First-principles data

compound  symmetry  case  measured  functional  remark  result
iron tetraboride (FeB4)  Pnnm, No. 58  -  volume = 7.28 Å³/atom (diffraction)  SevenNet-0 (machine-learned potential)  -  atomic volume 7.2 Å^3/atom
Ca3AsClBr2  P4/mmm  neutral As-on-Cl antisite, 28-atom cell  -  hybrid DFT (HSE06)  doubtful: differences from other cells or methods may come from unequal k-meshes, smearings or other settings  maximum local spin moment 0.620 Bohr magnetons
Cd8S2Se5Te  Cm  neutral Te-on-Se antisite (site 5 of 5), 32-atom cell  -  DFT (LDA)  -  calculated largest energy gap near the Fermi level 0.231 eV; calculated gap between the highest occupied and lowest unoccupied levels 0.231 eV
Ti6AlPb  P-3m1  -  -  hybrid DFT (HSE06)  -  density of states within about 0.4 eV of the Fermi energy 0.600 states/eV per atom
Ba2LuIrO6  Fm-3m, No. 225  lead atom occupying an iridium lattice site, 1 in 4  -  hybrid DFT (HSE06)  -  total spin moment per cell 7 Bohr magnetons; maximum local spin moment 1.362 Bohr magnetons
Zr2TaSe6  R-3, No. 148  -  -  r²SCAN+D3(BJ)  -  unit-cell parameter a 6.362 Å; unit-cell parameter c 18.59 Å; D_calc 6.399 g cm⁻³; average nearest-neighbor distance 2.622 Å; mean bond length at the Zr site for 6-fold coordination 2.683 Å
In2GaAlSb4  Pm, No. 6  neutral antimony vacancy (site 5 of 8), 32-atom cell, from the pure elements  -  BEEF-vdW  doubtful: it includes the strain energy of another functional's geometry  formation enthalpy 1.25 eV
strontium dioxide (SrO2)  -  thin (100)-oriented layer, about 10 Å thick  -  optB86b-vdW  -  calculated lowest direct band-gap energy E_dir 2.228 eV
FeRuGa  Pm, No. 6  -  -  DFT-PBEsol  doubtful: it relaxed to a cell whose proportions differ from the given one's by over 8%  atomic volume 12.5 Å^3/atom
AlB2-type TaB2  P6/mmm  (11-20) surface, 9.3 Å film  TaB2 (P6/mmm): work function = 4.06 eV (extrapolated to 0 K from linear high-temperature dependence)  DFT-PBEsol  -  workfunction 4.83 eV
TiNb2Ru6Al3  Immm, No. 71  (001) face, 6.5 Å film  -  DFT-PBEsol  -  surface energy σ 2.75 J/m²
MgCu2SiSe4  I-42m  (100) surface, 5.7 Å film  -  DFT (r2SCAN)  doubtful: the cells may differ in a second way, such as a distortion that only some of them made, so their differences needn't come from the stated change  electron affinity (EA) 2.92 eV
PdNi4  -  thin (110)-oriented layer, about 9 Å thick ({100} on the underlying cubic axes), with Fe for the outermost Pd  -  DFT (r2SCAN)  -  density of states within about 0.2 eV of the Fermi energy 1.114 states/eV per atom; spin polarization near the Fermi level -72.22 %; maximum local spin moment 3.338 Bohr magnetons
Mo4S2Se5Te  Pm, No. 6  neutral selenium-on-sulfur antisite defect (site 2 of 2), 24-atom cell  -  GFN1-xTB (tight binding)  doubtful: it relaxed to a cell whose proportions differ from the given one's by over 8%  calculated largest energy gap near the Fermi level 0.916 eV; calculated gap between the highest occupied and lowest unoccupied levels 0.916 eV
VWTaC3  P3m1, No. 156  -  -  rev-vdW-DF2  -  density of states within about 0.2 eV of the Fermi energy 0.500 states/eV per atom
bismuth selenide iodide (BiSeI)  P21/m, No. 11  -  BiSeI (Pnma): optical gap = 1.28 eV (optical absorption)  r²SCAN+rVV10  -  calculated largest energy gap near the Fermi level 1.575 eV; calculated gap between the highest occupied and lowest unoccupied levels 1.575 eV
SrCaRuH6  F-43m, No. 216  -  -  DFT (r2SCAN)  doubtful  hole effective mass (harmonic mean over directions) 9.036 m_0
Y2RhNi3Ga4  C222, No. 21  lead atom occupying a gallium lattice site (site 1 of 3), 1 in 12  -  DFT-PBEsol  -  density of states within about 0.4 eV of the Fermi energy 0.591 states/eV per atom
Sr3Pt  P312  La substituting for Sr, 1 in 18  -  r²SCAN+SOC  doubtful: it includes the strain energy of another functional's geometry  substitutional energy 0.00 eV
YLuS3  Cmcm, No. 63  (110) face, 14.3 Å film  -  hybrid DFT (HSE06)  -  calculated lowest direct band-gap energy E_dir 2.116 eV
monoclinic barium bismuth oxide  C2/m, No. 12  -  -  WC  -  density of states within about 0.4 eV of the Fermi energy 0.068 states/eV per atom
anti-ThCr2Si2-type La2BiO2  -  vanadium atom occupying a lanthanum lattice site, 1 in 10  -  DFT-PBEsol  -  density of states within about 0.4 eV of the Fermi energy 0.309 states/eV per atom; spin polarization near the Fermi level 45.46 %; total spin moment per cell 1.794 Bohr magnetons; maximum local spin moment 1.357 Bohr magnetons
Ir2InGa  P4/mmm, No. 123  (110) face, 12.6 Å film  -  DFT (r2SCAN)  -  density of states within about 0.2 eV of the Fermi energy 0.492 states/eV per atom
Pd3NiSi4  Pm, No. 6  neutral silicon-on-palladium antisite defect (site 3 of 3), 32-atom cell  -  DFT (r2SCAN)  -  density of states within about 0.4 eV of the Fermi energy 0.288 states/eV per atom
Ba4Bi2O  P21/m, No. 11  neutral barium vacancy (site 3 of 3), 28-atom cell  -  DFT-PBEsol  doubtful: the moment doesn't fit the electron count, so bands are partly filled on this k-mesh  calculated largest energy gap near the Fermi level 0.661 eV; calculated gap between the highest occupied and lowest unoccupied levels 0.000 eV
InGaAlN3  P3m1  neutral Al-on-Ga antisite, 24-atom cell  -  DFT-PBEsol  -  calculated largest energy gap near the Fermi level 0.868 eV; calculated gap between the highest occupied and lowest unoccupied levels 0.868 eV
AuAg2  Immm, No. 71  -  -  DFT-PBEsol  -  atomic volume 16.7 Å^3/atom
Zr6SiSb2  P-62m, No. 189  -  -  DFT-PBEsol  -  lowest zone-centre optic mode frequency (negative when imaginary) 94.29 cm^-1
InAl3As3Sb  R3m, No. 160  -  -  DFT (r2SCAN)  -  atomic volume 25.8 Å^3/atom
W2Mo3S2Se8  -  bismuth atom occupying a molybdenum lattice site (site 3 of 3) in a sheet, 1 in 6  -  DFT-PBEsol  doubtful  total spin moment per cell 1 Bohr magnetons; maximum local spin moment 0.441 Bohr magnetons
scandium monogermanide (ScGe)  I41/amd, No. 141  (001) face, 10.0 Å film  -  AM05  doubtful: it includes the strain energy of another functional's geometry  surface energy σ 1.14 J/m²
MnSeTe  P3m1, No. 156  atomically thin sheet, 2 layers  -  rVV10  -  density of states within about 0.2 eV of the Fermi energy 0.545 states/eV per atom; spin polarization near the Fermi level 12.95 %; maximum local spin moment 3.058 Bohr magnetons; magnetocrystalline anisotropy energy E_MCA (positive favors an easy axis) 0.020 meV/atom; MCA energy per film area (positive: easy axis, negative: easy plane) 0.163 mJ/m²; orbital contribution to the magnetic moment of the most magnetic element 0.053 Bohr magnetons